Within HSE, TaNbCo3Cu (R3m) ((0001) in-plane biaxial strain of +3%) is found to have an average volume per atom of 13 Å^3/atom.
Within revTPSS, Sr3N2 (P-3m1) is found to have an average volume per atom of 25 Å^3/atom.
Within r²SCAN+rVV10, Ta2TiCN2 (Ama2) is found to have an average volume per atom of 11 Å^3/atom.
Within r²SCAN+D4, γ-InSe (P = 4.5 GPa) is found to have an average volume per atom of 27 Å^3/atom.
When KHF2 (I4/mcm) is measured, the volume is 13.68 Å³/atom (diffraction). Within DFT-LDA, KHF2 (R-3m) is found to have an average volume per atom of 15 Å^3/atom.
Ti4Ag (I4/mmm) was studied in optB86b-vdW, where its average volume per atom equals 17 Å^3/atom.
Within HSE, SrIn2H2 (P-3m1) is found to have an average volume per atom of 20 Å^3/atom.
Sc6AlN7 (Immm) (-1.6% biaxial strain in the (001) plane) was studied in HSE12s, where its average volume per atom equals 11 Å^3/atom.
In3NSb2 (I-4m2) was studied in HSEsol, where its average volume per atom equals 26 Å^3/atom.
AgAlSe2O8 (C2/m) was studied in SevenNet-0 (machine-learned potential), where its average volume per atom equals 14 Å^3/atom.
Within GGA-PBEsol, La3Zn2Ga (P4/mmm) (+0.75% biaxial strain in the (100) plane) is found to have an average volume per atom of 25 Å^3/atom.
Ag2In (C2/c) was studied in HSE, where its average volume per atom equals 19 Å^3/atom.
Mo5Pt3 (Cmmm) was studied in GGA-PBEsol, where its average volume per atom equals 15 Å^3/atom.
Within PET-OMAD-S (machine-learned potential), MgRhCu2 (I-4m2) is found to have an average volume per atom of 13 Å^3/atom.
Within PET-MAD-S 1.6 (machine-learned potential), CaMg2H6 (P4/mmm) ((110) in-plane biaxial strain of +2.4%) is found to have an average volume per atom of 12 Å^3/atom.
MgSbAs (I212121) was studied in GGA-PBEsol, where its average volume per atom equals 26 Å^3/atom.